Ca4PBiO in I4mm was studied in r²SCAN, where its atomic volume equals 25 A^3/atom.
MoPtO4 in I4_1md was studied in MACE-MPA-0 (machine-learned potential), where its atomic volume equals 12 A^3/atom.
ordered Sn0.375Ge0.375Si0.25 in Pmm2 was studied in r²SCAN, where its atomic volume equals 26 A^3/atom.
Experimentally, SiC (24-layer polytype, R3m) at ambient pressure has a volume of 10.37 Å³/atom (diffraction). Within LDA, SiC in Cmmm (P = 6 GPa) is found to have an atomic volume of 13 A^3/atom.